* FeCo<sub>2</sub>Mn (C2/m): GGA-PBEsol volume per atom 10.9 Å3/atom
* Ti (P6/mmm): GGA-PBEsol volume per atom 16.5 Å3/atom; vs measured: Ti (P63/mmc): volume 17.64 Å³/atom (diffraction)
* Mn<sub>2</sub>VCr<sub>3</sub>O<sub>8</sub> (C2/m): PBE+U volume per atom 11.4 Å3/atom
* Pb<sub>2</sub>InNbO<sub>6</sub> (P4/mmm): LDA volume per atom 13.4 Å3/atom
* BaSrZr<sub>2</sub>O<sub>6</sub> (P4/mmm): GGA-PBE volume per atom 14.9 Å3/atom
* K<sub>6</sub>CdCl<sub>8</sub> (Fm-3m): PET-MAD-S 1.6 (machine-learned potential) volume per atom 32.2 Å3/atom
* SnCdSi<sub>2</sub>O<sub>6</sub> (C2/c): SevenNet-0 (machine-learned potential) volume per atom 13.3 Å3/atom
* InGaSb2 (Ima2): SevenNet-0 (machine-learned potential) volume per atom 33.3 Å3/atom
* TiNiCu2Al8 (P422), -1.2% biaxial strain in the (110) plane: SevenNet-l3i5 (machine-learned potential) volume per atom 15.4 Å3/atom
* Ru<sub>2</sub>CuNi (Pmmm), under biaxial strain of -1.5% in the (001) plane: GGA-PBE volume per atom 12.6 Å3/atom
* Ta<sub>2</sub>O<sub>5</sub> (Pmm2): CHGNet 0.3.0 (machine-learned potential) (remark: doubtful) volume per atom 12.8 Å3/atom; vs measured: Ta2O5 (Pmmm): volume 12.73 Å³/atom (diffraction)
* WVSiN (Pmm2): revPBE (remark: doubtful) volume per atom 12.5 Å3/atom
* MoRe (Cmm2), at 3 GPa: PET-OMAD-S (machine-learned potential) volume per atom 14.8 Å3/atom
* CrSi2 (P6422), at 4.5 GPa: GGA-PBE volume per atom 11.6 Å3/atom; vs measured: CrSi2 (P6422) at ambient pressure: volume 12.02 Å³/atom (diffraction)
* Sn2S3Se (P3m1): PBE+D3(BJ) volume per atom 23.4 Å3/atom
* L12 Mg<sub>3</sub>Sn: MACE-MPA-0 (machine-learned potential) volume per atom 22.5 Å3/atom
* NiCoO<sub>2</sub> (R-3m), under biaxial strain of +2.25% in the (0001) plane: MACE-MPA-0 (machine-learned potential) volume per atom 10.9 Å3/atom
* KAgIn<sub>2</sub>Se<sub>4</sub> (I-4), P = 4 GPa: SevenNet-l3i5 (machine-learned potential) volume per atom 26.3 Å3/atom
* Sn (P63/mmc): GFN1-xTB (tight binding) volume per atom 34.5 Å3/atom; vs measured: Sn (I41/amd): volume 27.05 Å³/atom (diffraction)
* KAgBrI (R3m): LDA volume per atom 29.3 Å3/atom
* Se<sub>3</sub>Cl<sub>2</sub> (P2<sub>1</sub>/c), -1.2% uniaxial deformation along [100]: r2SCAN+D3(BJ) volume per atom 26.0 Å3/atom
* WMo<sub>3</sub>S<sub>8</sub> (Pmm2): GFN1-xTB (tight binding) (remark: doubtful: it relaxed to a cell whose proportions differ from the given one's by over 8%) volume per atom 17.6 Å3/atom
* InGaN<sub>2</sub> (P3m1): SevenNet-0 (machine-learned potential) volume per atom 13.9 Å3/atom
* ScGaO<sub>3</sub> (Pnma): r2SCAN+rVV10 volume per atom 10.0 Å3/atom
* GeSiO<sub>4</sub> (Cmmm), under biaxial strain of +2.4% in the (001) plane: PET-OMAD-S (machine-learned potential) volume per atom 8.9 Å3/atom
* Y<sub>4</sub>BiAsO<sub>4</sub> (C2/m), -4.5% uniaxial deformation along [010]: vdW-DF volume per atom 19.9 Å3/atom
* PbCaZrSnO<sub>6</sub> (F-43m): GGA-PBEsol volume per atom 13.6 Å3/atom
* ScSbO<sub>4</sub> (I-4): SevenNet-l3i5 (machine-learned potential) volume per atom 27.2 Å3/atom
* B2 RhAl (Pm-3m): r²SCAN volume per atom 13.2 Å3/atom
* cubic Heusler Ni<sub>2</sub>MnGa, under biaxial strain of +0.5% in the (001) plane: GGA-PBE volume per atom 12.3 Å3/atom
* 1T-HfS<sub>2</sub> (P-3m1): LDA volume per atom 20.6 Å3/atom
* NaCl-type KBr, P = 1 GPa: PBE+D3 volume per atom 35.4 Å3/atom; vs measured: KBr (Fm-3m) at ambient pressure: volume 35.69 Å³/atom (diffraction)